With rVV10, we obtain for ordered Sc0.5Al0.5N in #12 a theoretical minimum direct band gap of 1.738 eV.
Calculations on PbAg2SiS3Se in P1 with HISS yield a theoretical minimum direct band gap of 2.822 eV, a hole conductivity effective mass (directional harmonic mean) of 0.602 m_e, a Voigt–Reuss–Hill shear modulus of 12.58 GPa, an aggregate Young's modulus Y (VRH) of 33.85 GPa, a Hill-averaged Poisson ratio of 0.346 and a longitudinal acoustic velocity (polycrystalline average) of 3.110 km s⁻¹.
With DFT (LDA), we obtain for NaZnAsO4 in #82 (remark: doubtful: it relaxed to a cell whose proportions differ from the given one's by over 8%) a theoretical minimum direct band gap of 3.230 eV.
Calculations on SrPdBr6 in #148 with DFT-r2SCAN yield a theoretical minimum direct band gap of 1.074 eV.
Calculations on TeO3 in R-3c (+3% uniaxial strain along [0001], other dimensions held) with DFT-HSE06 yield a theoretical minimum direct band gap of 2.534 eV.
When MgO (Fm-3m) is measured, the band gap is 7.67 eV (ground-state structure, not zinc-blende; at Γ). With DD-r²SCANH, we obtain for B1 MgO a theoretical minimum direct band gap of 8.622 eV.
Calculations on NaRa2O6Br in #225 (-1% biaxial strain parallel to (001)) with DFT-r2SCAN yield a theoretical minimum direct band gap of 1.340 eV.
With DFT (LDA), we obtain for KLiZnTe2 in #156 a theoretical minimum direct band gap of 0.555 eV.
Calculations on CaMgS2 in P4/mmm (+3.6% biaxial strain in the (001) plane, other dimensions held) with DFT-HSE06 yield a theoretical minimum direct band gap of 2.905 eV, a strain energy per atom of 24.40 meV per atom and a ⟨σ_∥⟩ (tension positive) of 4.862 GPa.
As measured, unstrained CdSe (P63mc) has a band gap of 1.7 eV (bulk). Calculations on wurtzite CdSe (-2.25% strain applied along the [11-20] axis) with SOGGA yield a theoretical minimum direct band gap of 0.502 eV.
Calculations on CaMg2P2 in P-3m1 (-2.4% uniaxial strain along [0001]) with DFT-PBEsol yield a theoretical minimum direct band gap of 2.310 eV.
With LDA+U, we obtain for scheelite-type SrMoO4 a theoretical minimum direct band gap of 3.739 eV.
Calculations on Ba3Au2Zn2As4 in P-3m1 (-1.5% uniaxial strain along [1-100]) with DFT-HSE06 yield a theoretical minimum direct band gap of 0.152 eV, a strain energy per atom of 2.364 meV per atom and a uniaxial normal stress (compression negative) of -1.756 GPa.
With DFT-HSE06, we obtain for Ba3In2O6 in #139 (+1% biaxial strain parallel to (110)) a theoretical minimum direct band gap of 2.803 eV.
Calculations on Cu2ThBr6 in #162 with HSE06+D3(BJ) yield a theoretical minimum direct band gap of 3.787 eV.
Calculations on Sr2BiNbO6 in #148 (in the Ba2BiNbO6 lattice) with DFT-HSE06 yield a theoretical minimum direct band gap of 3.300 eV.
Calculations on RbKZnO2 in I4mm with GW (G0W0 from HSE06) yield a theoretical minimum direct band gap of 4.564 eV.
Calculations on Sr2Bi2O7 in #74 (-1.6% strain applied along the [001] axis) with M06-SX yield a theoretical minimum direct band gap of 2.415 eV.
Calculations on ordered Al0.5Ga0.5SbO4 in #3 (-0.5% biaxial strain parallel to (001)) with DFT-HSE06 yield a theoretical minimum direct band gap of 3.774 eV.
Calculations on AgZn2GaSe4 in #121 (-2.4% strain applied along the [110] axis) with r²SCAN+D4 yield a theoretical minimum direct band gap of 1.305 eV.
Calculations on BaCdPH in #186 with HISS yield a theoretical minimum direct band gap of 2.455 eV.
With DSH, we obtain for BeMg3SeTe3 in P3m1 a theoretical minimum direct band gap of 3.267 eV.
With r²SCAN+rVV10, we obtain for PtNiO4 in P2/m a theoretical minimum direct band gap of 0.635 eV.
Experimentally, Ta2O5 (Amm2) has a band gap of 4.0 eV (powder, diffuse reflectance). Calculations on Ta2O5 in #65 with revPBE0 yield a theoretical minimum direct band gap of 5.003 eV.